We ran DFT-PBE on CuAu-ordered GaInSb2 in P-4m2, no. 115 and found that its volumetric mass density is 5.354 g/cm^3, its average nearest-neighbor distance is 2.753 angstrom, its lattice parameter along the a axis is 4.539 angstrom, its unit cell dimension c is 6.444 angstrom and its Sb-site bond length averaged over the 4 nearest neighbours is 2.785 angstrom.

Measurements on PbTiO3 (P4mm) find a density of 7.9 g/cm³ (single crystal). When cubic PbTiO3 in Pm-3m (started as Pm-3m) is calculated with DFT (r2SCAN) (remark: doubtful), the volumetric mass density is 8.230 g/cm^3.

In experiments on NiAl (Pm-3m), the density is 5.86 g/cm³. When trigonal nickel monoaluminide in P-3m1, no. 164 is calculated with DFT-PBEsol, the volumetric mass density is 5.624 g/cm^3, the average nearest-neighbor distance is 2.406 angstrom, the lattice parameter along the a axis is 2.719 angstrom, the unit cell dimension c is 7.904 angstrom and the Ni-site bond length averaged over the 12 nearest neighbours is 2.582 angstrom.

When Lu2In3Al3 in Pmm2 is calculated with DFT-PBE, the volumetric mass density is 7.549 g/cm^3, the average nearest-neighbor distance is 2.988 angstrom, the lattice parameter along the a axis is 4.361 angstrom, the b lattice parameter is 6.237 angstrom, the unit cell dimension c is 6.269 angstrom and the Al-site bond length averaged over the 12 nearest neighbours is 3.084 angstrom.

When HfZr2NbO8 in P-4m2 is calculated with DFT-PBE, the volumetric mass density is 7.179 g/cm^3, the average nearest-neighbor distance is 2.065 angstrom, the lattice parameter along the a axis is 3.596 angstrom, the unit cell dimension c is 10.41 angstrom and the Nb-site bond length averaged over the 8 nearest neighbours is 2.207 angstrom.

When cubic TiZrBa2O6 in Fm-3m, no. 225 (+1.5% biaxial strain parallel to (001)) is calculated with DFT-PBE, the volumetric mass density is 5.925 g/cm^3, the average nearest-neighbor distance is 2.204 angstrom, the shortest O–neighbor distance in the first coordination shell is 1.977 angstrom, the largest O–ligand distance in the first coordination shell is 2.145 angstrom and the perpendicular strain ε_⊥ along the (001) normal is -0.913 %.

We ran DFT-PBEsol on hexagonal Al3Nb2Sc2 in P6/mmm, no. 191 and found that its volumetric mass density is 4.754 g/cm^3, its average nearest-neighbor distance is 2.679 angstrom, its lattice parameter along the a axis is 5.258 angstrom, its unit cell dimension c is 5.203 angstrom and its Nb-site bond length averaged over the 8 nearest neighbours is 2.881 angstrom.

As measured, Se (P3221) has a density of 4.809 g/cm³ (299 K) and a = 4.364, c = 4.959 Å (grey, hexagonal (A8), 293 K). When t-selenium is calculated with DFT-PBEsol, the volumetric mass density is 5.451 g/cm^3, the average nearest-neighbor distance is 2.442 angstrom, the lattice parameter along the a axis is 4.031 angstrom, the unit cell dimension c is 5.128 angstrom and the Se-site bond length averaged over the 6 nearest neighbours is 2.926 angstrom.

In the lab, NiFe (tetrataenite, P4/mmm) shows a density of 8.275 g/cm³ (calculated from cell). We ran DFT-PBEsol on cubic NiFe in Pm-3m, no. 221 and found that its volumetric mass density is 8.625 g/cm^3, its average nearest-neighbor distance is 2.429 angstrom, its lattice parameter along the a axis is 2.804 angstrom and its shortest interatomic distance involving Ni is 2.429 angstrom.

When Al3Ga3N4Sb2 in P3m1 is calculated with rVV10, the volumetric mass density is 4.970 g/cm^3, the average nearest-neighbor distance is 2.162 angstrom, the lattice parameter along the a axis is 3.194 angstrom, the unit cell dimension c is 22.30 angstrom and the mean distance between the Al site and its first-shell neighbors is 2.639 angstrom.

We ran DFT (LDA) on BaMn2SbBi in P3m1 and found that its volumetric mass density is 7.072 g/cm^3, its average nearest-neighbor distance is 2.734 angstrom, its lattice parameter along the a axis is 4.392 angstrom, its unit cell dimension c is 8.122 angstrom and its Ba-site bond length averaged over the 6 nearest neighbours is 3.425 angstrom.

We ran DFT-PBE on monoclinic NbHf3O8 in P2/m, no. 10 and found that its volumetric mass density is 8.256 g/cm^3, its average nearest-neighbor distance is 2.080 angstrom, its lattice parameter along the a axis is 4.890 angstrom, its b lattice parameter is 3.189 angstrom, its unit cell dimension c is 9.755 angstrom and its angle between the a and c axes of the conventional cell is 90.44 deg.

In experiments on SnF2 (P212121), a = 4.989, b = 5.139, c = 8.478 Å (powder, diffraction, on the paper's own axes). In experiments on SnF2 (C2/c), the density is 4.85 g/cm³ (293 K). When orthorhombic stannous fluoride is calculated with rev-vdW-DF2, the volumetric mass density is 5.023 g/cm^3, the average nearest-neighbor distance is 2.147 angstrom, the lattice parameter along the a axis is 4.672 angstrom, the b lattice parameter is 5.382 angstrom, the unit cell dimension c is 8.240 angstrom and the Sn-site bond length averaged over the 2 nearest neighbours is 2.150 angstrom.

We ran DFT-PBE on monoclinic Nb3AsP2 in Cm, no. 8 (ordered Cm structure with 42% unlike-atom pairs) and found that its volumetric mass density is 6.955 g/cm^3, its average nearest-neighbor distance is 2.551 angstrom, its lattice parameter along the a axis is 12.02 angstrom, its b lattice parameter is 3.400 angstrom, its unit cell dimension c is 10.12 angstrom and its angle between the a and c axes of the conventional cell is 106.3 deg.

When tetragonal Ni2PCl in P-4m2, no. 115 is calculated with DFT-PBE, the volumetric mass density is 4.793 g/cm^3, the average nearest-neighbor distance is 2.215 angstrom, the lattice parameter along the a axis is 3.108 angstrom, the unit cell dimension c is 6.592 angstrom and the Ni-site bond length averaged over the 4 nearest neighbours is 2.267 angstrom.

When trigonal Hf2GeO6 in P-3m1, no. 164 is calculated with DFT-PBEsol, the volumetric mass density is 9.523 g/cm^3, the average nearest-neighbor distance is 2.099 angstrom, the lattice parameter along the a axis is 3.516 angstrom, the unit cell dimension c is 8.562 angstrom and the Ge-site bond length averaged over the 8 nearest neighbours is 2.092 angstrom.

We ran DFT (r2SCAN) on tetragonal Ti4CN2 in I4/mmm, no. 139 and found that its volumetric mass density is 4.973 g/cm^3, its average nearest-neighbor distance is 2.082 angstrom, its lattice parameter along the a axis is 4.239 angstrom, its unit cell dimension c is 8.602 angstrom and its mean distance between the Ti site and its first-shell neighbors is 2.118 angstrom.

When monoclinic Cu2H in C2/m, no. 12 is calculated with DFT-PBE, the volumetric mass density is 7.999 g/cm^3, the average nearest-neighbor distance is 1.908 angstrom, the lattice parameter along the a axis is 4.571 angstrom, the b lattice parameter is 2.648 angstrom, the unit cell dimension c is 4.642 angstrom and the angle between the a and c axes of the conventional cell is 108.8 deg.

We ran DFT-PBE on rhombohedral Ta2Nb2BaO11 in R-3m, no. 166 and found that its volumetric mass density is 5.205 g/cm^3, its average nearest-neighbor distance is 1.939 angstrom, its lattice parameter along the a axis is 5.789 angstrom, its unit cell dimension c is 28.40 angstrom and its Ta-site bond length averaged over the 4 nearest neighbours is 1.860 angstrom.

We ran DFT (r2SCAN) on In2Ge2O7 in Fd-3m (+2% biaxial strain in the (001) plane) and found that its volumetric mass density is 6.781 g/cm^3, its average nearest-neighbor distance is 1.964 angstrom, its shortest In–neighbor distance in the first coordination shell is 2.132 angstrom, its largest In–ligand distance in the first coordination shell is 2.132 angstrom and its perpendicular strain ε_⊥ along the (001) normal is -1.225 %.

We ran DFT-PBE on trigonal Ga2PSb in P3m1, no. 156 and found that its volumetric mass density is 4.796 g/cm^3, its average nearest-neighbor distance is 2.470 angstrom, its lattice parameter along the a axis is 4.133 angstrom, its unit cell dimension c is 6.838 angstrom and its P-site bond length averaged over the 4 nearest neighbours is 2.467 angstrom.

We ran DFT-PBEsol on tetragonal Pb3Sn2Ge5 in I-4m2, no. 119 and found that its volumetric mass density is 6.686 g/cm^3, its average nearest-neighbor distance is 2.690 angstrom, its lattice parameter along the a axis is 4.409 angstrom, its unit cell dimension c is 31.23 angstrom and its Pb-site bond length averaged over the 4 nearest neighbours is 2.724 angstrom.

We ran DFT-PBEsol on tetragonal CrNiBa2O6 in P4/mmm, no. 123 and found that its volumetric mass density is 6.441 g/cm^3, its average nearest-neighbor distance is 2.023 angstrom and its lattice parameter along the a axis is 3.786 angstrom.

Measurements on In (A6, I4/mmm) find a density of 7.31 g/cm³ (298 K). When face-centered cubic indium is calculated with DFT (LDA), the volumetric mass density is 7.830 g/cm^3, the average nearest-neighbor distance is 3.253 angstrom, the lattice parameter along the a axis is 4.601 angstrom and the In-site bond length averaged over the 12 nearest neighbours is 3.253 angstrom.